Simulation summary

PBEsol gives a nanosheet of ordered W0.5Mo0.5O3 (+1.2% uniaxial strain along a shortest lattice vector) a calculated electronic band gap of 1.08 eV.
HSE06@PBE gives orthorhombic ordered CdS0.125Se0.125Te0.75 [Pmm2] (-0.5% biaxial strain in the (100) plane) a calculated electronic band gap of 1.19 eV.
rev-vdW-DF2 gives Ge8SSe7 [Pm] (-1.2% biaxial strain in the (001) plane) a calculated electronic band gap of 0.49 eV.
PBEsol gives lanarkite-type dilead molybdate (+1% uniaxial strain along [100]) a calculated electronic band gap of 2.67 eV. As measured, unstrained Pb2MoO5 (C2/m) has a band gap of 4.25 eV (single crystal, optical absorption edge).
PBE gives monoclinic TiNbO4 [P2_1] a calculated electronic band gap of 0.00 eV.
PW91 gives R8 germanium a calculated electronic band gap of 0.00 eV.
HSEsol predicts that monoclinic ordered Ge0.5Si0.5O2 [P2_1] has a calculated electronic band gap of 6.01 eV.
HSE06@PBE gives a nanosheet of molybdenum trisulfide a calculated electronic band gap of 2.20 eV.
HSE06@PBE predicts that trigonal GeBiSb3Te7 [P3m1] (remark: doubtful: the step to a band edge, which was taken from another method's bands, may not hold here) has a calculated electronic band gap of 0.33 eV.
PBE gives monoclinic ordered CrW0.5Mo0.5N2 [Cm] (-1.2% biaxial strain in the (100) plane) a calculated electronic band gap of 0.00 eV.
PBE gives orthorhombic Mo2RuCuAl8 [Pmm2] a calculated electronic band gap of 0.00 eV.
B3PW91 predicts that rhombohedral titanium(III) oxide [R-3m] (at 1.5 GPa) (remark: doubtful: the step to a band edge, which was taken from another method's bands, may not hold here) has a calculated electronic band gap of 2.44 eV. As measured, Ti2O3 (R-3c) at ambient pressure has a band gap of 0.1 eV.
PBE+D3(BJ) predicts that gamma-indium sulfide [P-3m1] (+2% biaxial strain in the (0001) plane, other dimensions held) has a calculated electronic band gap of 0.53 eV. In experiments on In2S3 (γ, P-3m1), the optical gap is 1.88 eV (300 K, As-doped, absorption).
GW (G₀W₀@PBE) predicts that zinc-blende gallium nitride (+2.4% biaxial strain in the (110) plane, other dimensions held) has a calculated electronic band gap of 2.37 eV. Experimentally, unstrained GaN (zincblende, F-43m) has a band gap of 3.3 eV (0 K, direct).
PBEsol+D3(BJ) predicts that cubic cerium hexaboride [Pm-3m] has a calculated electronic band gap of 0.00 eV.
HSE06@PBE gives rhombohedral ordered LiTa0.5Nb0.5O3 [R3] a calculated electronic band gap of 5.44 eV.
PBE0@PBE gives rhombohedral BiAlO3 [R3m] (+3% biaxial strain in the (0001) plane) a calculated electronic band gap of 4.76 eV.
RPBE+U gives HfTiO4 [I-4m2] a calculated electronic band gap of 2.85 eV. As measured, HfTiO4 (orthorhombic, Pbcn) has an optical gap of 3.42 eV (nanostructure, nanocrystalline sputtered film, allowed indirect transition, optical transmission).
LDA predicts that tetragonal ordered Si0.25Ge0.75 [P-4m2] has a calculated electronic band gap of 0.27 eV.
PBE gives RhPtO4 [Pmmm] (+2.4% biaxial strain in the (001) plane, other dimensions held) a calculated electronic band gap of 0.00 eV.
LDA gives Ni7Al2Ga2 [P-6m2] a calculated electronic band gap of 0.00 eV.
rSCAN predicts that Al2NP [P3m1] (+2% biaxial strain in the (0001) plane, other dimensions held) has a calculated electronic band gap of 0.00 eV.
GW (G₀W₀@LDA) predicts that tetragonal ordered Mg0.5Hg0.5Cl2 [P-4m2] has a calculated electronic band gap of 4.17 eV.
HSE06@PBE gives orthorhombic ordered W0.25Mo0.75Te2 [Pmm2] (-0.8% biaxial strain in the (010) plane) a calculated electronic band gap of 1.10 eV.